Task: estimate the r2SCAN meta-GGA result for the pyrite-type ruthenium disulphide(001) surface (5.6 Å film).
Answer: specific surface energy 1.25 J/m²

Q: What does DFT-LDA give for an ultrathin sheet of InSbSTe2 (R3m, no. 160) (1 layer)?
A: The calculated bandgap is 0.37 eV.

Q: What does GGA-PBEsol give for the FeB-type manganese monoboride(001) surface (Pnma, no. 62) (8.1 Å film)?
A: The work function Φ is 4.93 eV.

Task: estimate the GGA-PBE result for MoWGeSi3 (Amm2, no. 38).
Answer: bulk modulus B0 200 GPa

Q: What does r2SCAN meta-GGA give for a sheet of Hf2S3Se?
A: The lattice parameter a is 3.674 Å, the lattice parameter b is 12.70 Å, the mean NN distance is 2.554 Å, the distance between the outermost atomic planes is 3.305 Å and the mean Hf–neighbor distance (6 nearest neighbors) is 2.573 Å.

Q: What does DFT-LDA give for an ultrathin sheet of H2CdO2 (P-3m1, no. 164) (1 layer)?
A: The cleavage energy Ecl is 0.86 J/m².

Q: What does GGA-PBEsol give for the Sb4S3Te3(010) surface (C2/m, no. 12) (6.1 Å film) (remark: doubtful: it includes the strain energy of another functional's geometry)?
A: The specific surface energy is 0.58 J/m².

Q: What does GGA-PBE give for Al4InSb5 (R3m, no. 160)?
A: The electron band mass is 0.05 m_e.

Q: What does DFT-LDA give for Pt3Te5Se (R3) (remark: doubtful)?
A: The density of states within about 0.4 eV of the Fermi energy is 0.365 states/eV per atom.

Q: What does rSCAN give for the neutral oxygen self-interstitial in GeSiO4 (Cmmm, no. 65) (under +2% of biaxial strain in the (001) plane ({001} on the underlying tetragonal axes), 24-atom cell, from the pure elements) (remark: doubtful: it includes the strain energy of another functional's geometry)?
A: The ΔEf is 3.75 eV.

Q: What does GGA-PBEsol give for Ag substituting for Fe in FeCoPdNi (Pmmm) (12.5% Ag)?
A: The lattice parameter a is 3.572 Å, the lattice parameter b is 3.614 Å, the lattice parameter c is 3.699 Å, the average distance from the dopant site to its 12 nearest neighbors is 2.634 Å and the volume change per atom is 1.501 %.

Task: estimate the GGA-PBE result for hafnium germanate (Cmmm, no. 65).
Answer: mean atomic volume 11.3 Å^3/atom
In the lab, HfGeO4 (I41/a) shows a volume of 10.34 Å³/atom (diffraction).

Q: What does GGA-PBEsol give for Pd2KO3 (R-3m, no. 166)?
A: The lattice parameter a is 6.128 Å and the lattice parameter c is 18.19 Å.
Measurements on it find a = 6.073, c = 18.777 Å (powder X-ray diffraction).

Q: What does GGA-PBEsol give for an indium dopant on a silicon site in BeZrSi (P63/mmc, no. 194) (1 in 8)?
A: The lattice parameter a is 3.772 Å, the lattice parameter c is 7.132 Å, the average distance from the dopant site to its 3 nearest neighbors is 2.275 Å and the volume change per atom is 2.782 %.

Task: estimate the DFT-LDA result for the (11-20) surface of In2PAs (R-3m) (5.9 Å film).
Answer: work function Φ 4.76 eV

Task: estimate the HSE06@PBE result for an ultrathin sheet of InAgI4 (P2/m, no. 10) (3 layers).
Answer: E_vac − E_VBM 6.26 eV

Q: What does GGA-PBEsol give for the (001) surface of EuTe (Fm-3m) (6.4 Å film) (remark: doubtful)?
A: The density of states within about 0.2 eV of the Fermi energy is 0.684 states/eV per atom and the DOS spin polarization near EF is 93.26 %.

Q: What does GGA-PBE give for the cubic zirconium monocarbide(001) surface (7.1 Å film)?
A: The density of states within about 0.2 eV of the Fermi energy is 0.181 states/eV per atom.

Task: estimate the GGA-PBEsol result for a neutral vacant tin site in a sheet of tin(IV) selenide (under +1.5% of biaxial strain in its plane, 36-atom cell).
Answer: EA 5.28 eV

Q: What does DFT-LDA give for CaCu5-type LaCu5 (P6/mmm)?
A: The mean atomic volume is 14.9 Å^3/atom.

Task: estimate the PBE+D3(BJ) result for a sheet of ZrTaSnS6 (Cm) (1 layer).
Answer: formation energy per atom -0.97 eV/atom

Task: estimate the GGA-PBEsol result for a gold dopant on a palladium site (next to 2 Pd, 2 Pt and 6 Si) in NiPd2PtSi4 (Pm, no. 6) (12.5% Au).
Answer: density of states within about 0.4 eV of the Fermi energy 0.299 states/eV per atom

Q: What does rev-vdW-DF2 give for neutral antisite molybdenum on the tungsten sublattice in MoWSe2Te2 (P-6m2, no. 187) (24-atom cell)?
A: The avg. 1NN radial relaxation around the defect (+ outward, − inward) is 0.001 Å and the maximum displacement of a host atom from its unrelaxed position is 0.008 Å.

Q: What does GGA-PBEsol give for the rock-salt scandium mononitride(001) surface (Fm-3m, no. 225) (11.2 Å film)?
A: The specific surface energy is 1.34 J/m².

Task: estimate the GGA-PBEsol result for a nitrogen dopant on an oxygen site (site 1 of 3) in GeSi3O8 (C2/m, no. 12) (1 in 24).
Answer: substitution energy E_sub 4.50 eV

Task: estimate the DFT-LDA result for a neutral vacant beryllium site in bromellite (beryllia) (36-atom cell, Be-rich) (remark: doubtful: it includes the strain energy of another functional's geometry).
Answer: ΔEf 9.21 eV

Q: What does GGA-PBE give for a neutral vacant selenium site in zinc-blende cadmium selenide (F-43m, no. 216) (32-atom cell, Cd-rich)?
A: The ΔEf is 1.53 eV.

Task: estimate the GGA-PBE result for hexagonal tungsten carbide.
Answer: density of states within about 0.2 eV of the Fermi energy 0.144 states/eV per atom

Task: estimate the r2SCAN+D3(BJ) result for a chlorine dopant on a sulfur site (site 1 of 3) in Pt4S3Se5 (P3m1, no. 156) (1 in 9).
Answer: density of states within about 0.4 eV of the Fermi energy 0.240 states/eV per atom

Task: estimate the rev-vdW-DF2 result for MoWO6 (Pmn21, no. 31).
Answer: hole effective mass (harmonic mean over directions) 1.874 m_e

Task: estimate the GGA-PBE result for a neutral vacant titanium site (site 2 of 4) in Ti7ZrN4 (Amm2, no. 38) (24-atom cell).
Answer: avg. 1NN radial relaxation around the defect (+ outward, − inward) 0.040 Å and maximum displacement of a host atom from its unrelaxed position 0.127 Å

Task: estimate the GLLB-SC result for 2H-tungsten telluride (P63/mmc, no. 194).
Answer: calculated bandgap 1.16 eV
Measurements on WTe2 (6-layer polytype, Pmn21) find a band gap of 0.03 eV (film, doped, 2 layers, 10 K, ARPES).